silver indium ditelluride (P4̄m2, tetragonal) by HSE -> magnetic moment per atom 0.00 μB per atom
Li₂NiMoO₄ (P2/c, monoclinic) by r2SCAN+U -> calculated E_g (direct) 1.65 eV
Bi2SeS2 (R3m) by r2SCAN+D4 -> mean atomic volume 27.6 Å³ per atom
ReNi₂Os (Cmcm, orthorhombic) by r²SCAN -> K_0 320 GPa
Zn2As2O7 (C2/m) by r2SCAN+rVV10 -> K_0 128 GPa
Rb₂SiSeS₂ (C2/m, monoclinic) by r2SCAN+rVV10 -> calculated E_g (direct) 2.86 eV
FeTaO4 (I41md) by r2SCAN+U -> max. AM spin splitting 0.60 eV, average altermagnetic spin splitting 0.107 eV
Fe₂VSb₃O₁₂ (I4₁md, tetragonal) by r2SCAN+U -> mean atomic volume 11.1 Å³ per atom
vanadium dibromide (Pnnm, orthorhombic) by r2SCAN+U -> ΔE_f -1.14 eV/atom; vs lab value: VBr2 (P-3m1): formation enthalpy -347.5 kJ/mol (298 K)
Gd₂FeCoI (P6₃/mmc, hexagonal) by r²SCAN -> shear modulus μ 24.5 GPa, elastic modulus 63 GPa
CsSrTaO₄ (Cmcm, orthorhombic) by HSE -> magnetic moment per atom 0.00 μB per atom
Be2NbN3 (C2/c) by r²SCAN -> magnetic moment per atom 0.00 μB per atom
B₇Se₂ (C2/m, monoclinic) by r2SCAN+rVV10 -> ΔE_f -0.13 eV/atom
manganous oxide (P2₁/c, monoclinic) by r2SCAN+U -> mean atomic volume 13.9 Å³ per atom; vs lab value: MnO (Fm-3m): volume 10.97 Å³/atom (diffraction)
MnNpF₆ (P2₁/m, monoclinic) by r²SCAN -> maximum magnetic moment on an individual atom 4.21 μB, μ_0M_s 0.96 T, energy change from FM to the most stable non-FM ordering 1 meV per magnetic atom
U2OSe2 (P212121) by r2SCAN+rVV10 -> mean atomic volume 23.0 Å³ per atom
KNaV₂O₆ (C2/c, monoclinic) by r2SCAN+U -> mean atomic volume 14.9 Å³ per atom; vs lab value: volume 15.07 Å³/atom (296 K, diffraction)
Pb2Fe3O6Cl (P-1) by r2SCAN+U -> ΔE_f -1.49 eV/atom
TlAlTi₃O₈ (R3̄m, rhombohedral) by r2SCAN+rVV10 -> ρ_calc 4.23 g/cm3, ΔE vs. competing phases 144 meV per atom, atomization energy per atom 6.30 eV/atom
CaZrN₂ (R3̄m, rhombohedral) by r²SCAN -> average sound velocity v_m 5.70 km/s, maximum sound velocity over all directions 8.74 km/s, minimum acoustic velocity v_min over all propagation directions 4.84 km/s, longitudinal acoustic impedance of the polycrystalline aggregate 41.9 MRayl, κ_min (Cahill, 300 K) 1.39 W m⁻¹ K⁻¹
W₂Pt₆In₂P (P4/mmm, tetragonal) by r²SCAN -> shear modulus μ 61 GPa, elastic modulus 167 GPa
BePO₃F (P1, triclinic) by r²SCAN -> ΔE_f -2.71 eV/atom
NbMo6S8 (R-3) by r²SCAN -> ρ_calc 5.91 g/cm3, atomization energy per atom 5.01 eV/atom, Fermi-level density of states 0.283 per eV per atom
ZrRhB (P6₃/mmc, hexagonal) by r²SCAN -> magnetic moment per atom 0.00 μB per atom
Cs₂MgBr₄ (I4/mmm, tetragonal) by HSEsol -> ΔE_f -1.86 eV/atom
LiFeP (P4/nmm) by anisotropic Eliashberg theory in PBEsol -> anisotropic Eliashberg T_c 0.0 K; vs lab value: superconducting temperature 6 K
silver metaantimonate (Fd3̄m, cubic) by GGA-PBE -> magnetic moment per atom 0.00 μB per atom
K5Na3Pt4As8 (Pmm2) by r2SCAN+rVV10 -> ρ_calc 5.50 g/cm3, ΔE vs. competing phases 24 meV per atom, atomization energy per atom 3.43 eV/atom
CaNiIr (Imma, orthorhombic) by r²SCAN -> ΔE_f -0.40 eV/atom
Cu2TiAl (P4/mmm), no spin by r²SCAN -> mean atomic volume 13.4 Å³ per atom; vs lab value: Cu2TiAl (Fm-3m): volume 13.66 Å³/atom (diffraction)
Na2YO(PO4) (P4/nmm) by HSE -> calculated VBM–CBM gap 5.61 eV
SrLuMn4P4 (P4/mmm) by r²SCAN -> magnetic moment per atom 0.00 μB per atom